Simulation summary

DFT-r2SCAN gives monoclinic SnMgCu<sub>2</sub>S<sub>2</sub>Se<sub>2</sub> (space group #5) a formation energy of -0.68 eV/atom. DFT-PBEsol gives Zr4AuIn3 (space group P4/mmm) (remark: without LO-TO splitting) an ω<sub>max</sub>(Γ) of 194 cm^-1. DFT-r2SCAN predicts that Zn2Al2N2SO (space group Pm) has a calculated E<sub>g</sub>^dir of 1.382 eV. PBE0 gives trigonal Al<sub>3</sub>Ga<sub>3</sub>P<sub>4</sub>N<sub>2</sub> (space group #156) (-2.4% biaxial strain in the (11-20) plane) a calculated E<sub>g</sub>^dir of 1.382 eV, an energy relative to the unstrained structure of 15.25 meV atom⁻¹ and a ⟨σ<sub>∥</sub>⟩ (tension positive) of -6.012 GPa. DFT-r2SCAN gives rhombohedral Al<sub>2</sub>Co<sub>3</sub> (space group #166) (-1.6% uniaxial strain along [0001]) a density of electronic states g(E) within roughly 0.2 eV on either side of the Fermi level of 0.527 states/eV per atom, a spin polarisation of the electronic states near the Fermi level of -30.98 %, a maximum site-projected spin moment of 1.242 μ_B, an energy relative to the unstrained structure of 2.856 meV atom⁻¹ and a uniaxial normal stress (compression negative) of -4.544 GPa. B1WC gives rhombohedral Al<sub>4</sub>InN<sub>2</sub>P<sub>3</sub> (space group #160) (+2% biaxial strain in the (0001) plane) a calculated E<sub>g</sub>^dir of 0.774 eV. MS1 gives B2 PdMn (-1% biaxial strain in the (111) plane) (remark: not the ground state) a net magnetization of 2.29 μB/atom. DFT-r2SCAN gives orthorhombic Mo<sub>4</sub>W<sub>3</sub> (space group #42) an a-axis length of 3.162 Å, a unit-cell parameter b of 4.477 Å, a c lattice constant of 31.29 Å, a calculated density of 14.03 g/cc, a ⟨d<sub>NN</sub>⟩ of 2.735 Å and a minimum first-shell distance around W of 2.737 Å. DFT (LDA) gives triclinic Au<sub>3</sub>InO<sub>6</sub> (space group #2) a directional harmonic mean hole mass ⟨1/m<sub>h</sub>*⟩⁻¹ of 1.890 mₑ. As measured, C17H13F3O5S (P-1) at ambient pressure has a volume of 10.85 Å³/atom (273 K, diffraction). r2SCAN+D3(BJ) gives triclinic C<sub>17</sub>H<sub>13</sub>F<sub>3</sub>O<sub>5</sub>S (space group #2) (at 2 GPa) an atomic volume of 9.0 Å³ per atom. DFT-PBEsol gives trigonal Al<sub>2</sub>Co<sub>8</sub>TiW (space group #156) an atomic volume of 11.5 Å³ per atom. RPA@r2SCAN gives NaCl-type ZnPo a formation energy of -0.16 eV/atom.